PBEsol run on LaAlSi2 (lanthanum aluminum silicide) (P-3m1) finished: phonon contribution to the resistivity at T = 300 K along the best-conducting axis = 18.61 μΩ·cm, electrical resistivity anisotropy ratio (max/min) = 6.86, phonon-limited electrical resistivity at 77 K from the Ziman formula = 3.10 μΩ·cm, phonon-limited (1/ρ)(dρ/dT) at T = 300 K = 0.39 % per K, Drude transport lifetime τtr at T = 300 K = 14.3 fs, DFT-PBEsol intraband plasma frequency = 3.63 eV
HSE06 run on AlMoO4 (aluminum molybdenum oxide) (C2/m) finished: computed band gap = 2.18 eV
r2SCAN with independent particles and HSE06's gap run on B8S15 (Cm) finished: high-frequency dielectric constant ε∞ in the independent-particle approximation = 3.24, Abbe value = 12.9, polarization anisotropy of the absorption onset = 0.16 eV, absorption coefficient at 589 nm = 0.00 per μm
r2SCAN run on La3SiH4 (P4/mmm) finished: computed band gap = 0.00 eV
r2SCAN run on copper aluminate (P-1) finished: max. atomic moment = 0.66 μ_B, magnetic polarization J = 0.00 T, energy change from FM to the most stable non-FM ordering = -14 meV per magnetic atom
r2SCAN+rVV10 run on NH4AgCl4 (P-4) finished: magnetic moment = 0.00 μB/atom
r2SCAN run on D022 TiAl3 (I4/mmm) finished: r2SCAN square-wire resistivity ρ (w = 8 nm, T = 300 K) = 26.9 μΩ·cm, κel(300 K) = 76 W/(m K)
r2SCAN+rVV10 run on CsNa2CuO2 (cesium sodium copper oxide) (I4/mmm) finished: magnetic moment = 0.00 μB/atom
linear response in PBEsol run on Ni4PtGaAs (nickel platinum gallium arsenide) (P4/mmm) finished: λe-ph = 0.10
isotropic Eliashberg theory in PBEsol run on LaCoC2 (lanthanum cobalt carbide) (Amm2) finished: superconducting Tc within the isotropic approximation to Eliashberg theory = 0.0 K
r2SCAN+rVV10 run on germanium dichloride (Pnma) finished: density ρ = 3.16 g/cc, decomposition energy ΔEd (compound minus competing phases) = 36 meV atom⁻¹, atomisation energy per atom = 3.15 eV per atom
r2SCAN run on TlLu2CuTe4 (thallium lutetium copper telluride) (R3m) finished: optical dielectric constant = 9.81
r2SCAN run on CoNiP (cobalt nickel phosphide) (F-43m) finished: magnetic moment = 0.00 μB/atom
phonons alone in r2SCAN, at 300 K run on CaTh2As3 (calcium thorium arsenide) (Immm) finished: electron mean free path λ at 300 K (r2SCAN) = 9.7 nm
r2SCAN run on potassium borohydride (F-43m) (remark: without LO-TO splitting) finished: ω_max(Γ) = 2375 cm-1; vs experimental value: KBH4 (rock salt type, face-centred cubic, Fm-3m): highest zone-centre phonon = 2305 cm⁻¹ (powder, Raman spectroscopy)
r2SCAN+rVV10 run on GeTeS (I2_12_12_1) finished: lowest optical phonon frequency at Γ = 29 cm-1, maximum phonon frequency ω_max = 373 cm-1
r2SCAN run on DyBiThO2 (P4/nmm) finished: density ρ = 10.30 g/cc, decomposition energy ΔEd (compound minus competing phases) = 35 meV atom⁻¹
r2SCAN+rVV10 run on SrAl2As2 (R-3m) finished: V/N = 24.6 Å³ per atom
r2SCAN+rVV10 run on PbNaSbS3 (Cm) finished: magnetic moment = 0.00 μB/atom
r2SCAN+rVV10 run on Tl2CdSe4 (thallium cadmium selenide) (I-4) finished: density ρ = 6.78 g/cc, decomposition energy ΔEd (compound minus competing phases) = 42 meV atom⁻¹, atomisation energy per atom = 2.78 eV per atom
HSE06 run on Mg4Nb2O9 (P-3c1) finished: static dielectric constant ε0 = 13.4; vs experimental value: static permittivity = 11 (ceramic, microwave frequency)
r2SCAN run on Zr2S3 (zirconium sulfide) (C2/m) finished: total solar absorptance of a smooth, flat surface = 54 %, T_vis (daylight, 200 nm thick film) = 0.0 %
a learned potential, on a structure that the potential relaxed and DFT didn't run on Na7Te2F3 (P4/mmm) finished: volume after relaxation with a machine-learning interatomic potential instead of DFT = 19.28 Å³ per atom, formation energy from a machine-learning potential on its own relaxed structure without DFT relaxation = -2.007 eV per atom, ML-potential decomposition energy (negative if stable, structure relaxed by the potential and not by DFT) = 36 meV atom⁻¹
r2SCAN run on Cd2P3I (C2/c) finished: density ρ = 5.08 g/cc, decomposition energy ΔEd (compound minus competing phases) = 4 meV atom⁻¹, atomisation energy per atom = 2.59 eV per atom